When TiPt2S3Se3 (Cm) (in the HfPt2S3Se3 lattice) is calculated with rVV10, the lowest optical phonon frequency at Γ (imaginary shown as negative) is -38.99 cm^-1.
When Sc3AgGa5 (P-62m) is calculated with HSE06, the calculated bandgap energy is 0.00 eV.
We ran HSE06 on Cd5ZnSe3Te3 (P3m1) (remark: doubtful: it includes the strain energy of another functional's geometry) and found that its E_form is -0.66 eV/atom.
When Na2MnSnCl6 (R3) (on the lattice of Na2MnSnBr6) is calculated with HSE06, the net spin moment is 0.50 μ_B/atom.
We ran vdW-DF-C09 on Ba2MgCd3Ge4 (C222) ((001)-plane biaxial strain: +1%, cell clamped out of plane) and found that its calculated bandgap energy is 0.00 eV.
When HfPt (P21/m) is calculated with HSE12s, the density of states within about 0.2 eV of the Fermi energy is 0.433 states/eV per atom and the average vF is 4.242 10⁵ m/s.
When InAl2P2As (Imm2) is calculated with PET-OMat-S+D3(BJ) (machine-learned potential), the Debye characteristic temperature from elastic data is 374.8 K.
We ran PBEsol on Zn3AsBr3 (Pm) and found that its mh* (harmonic average over directions) is 0.274 m0, its Voigt–Reuss–Hill shear modulus is 12.26 GPa, its VRH Young's modulus is 31.49 GPa, its highest phonon frequency at q = 0 for the cell used in the calculation is 296.7 cm^-1, its Poisson's ratio νH in the Hill approximation is 0.284 and its longitudinal wave velocity of the polycrystalline aggregate is 3.006 km/s.
We ran PBEsol on YZrTe (P4/nmm) and found that its E_form is -0.93 eV/atom.
We ran LDA on Ba2Mg3Ga (R-3m) and found that its E_form is -0.19 eV/atom.
When Sc2NS (P6_3/mmc) is calculated with r²SCAN, the lattice constant a is 3.361 Å, the c is 11.74 Å, the crystallographic density Dx is 3.934 g/cm³ and the ⟨dNN⟩ is 2.359 Å.
When LiIrTe2 (P-3m1) (+6.75% shear deformation between [11-20] and [1-100]) is calculated with LDA, the calculated bandgap energy is 0.00 eV.
We ran HSE06 on Rh4As4SO3 (Cm) (remark: doubtful) and found that its mh* (harmonic average over directions) is 0.622 m0.
We ran LDA on C15 NbCr2 (Fd-3m) and found that its volume per atom is 13.2 Å³/atom. Measurements on NbCr2 (Fd-3m) find a volume of 14.13 Å³/atom (diffraction).
We ran vdW-DF-C09 on Hf2TiAlC4 (Pmmm) and found that its density of states within about 0.2 eV of the Fermi energy is 0.326 states/eV per atom.
When CaSc2Rh3 (P4/mmm) is calculated with r²SCAN, the calculated bandgap energy is 0.00 eV.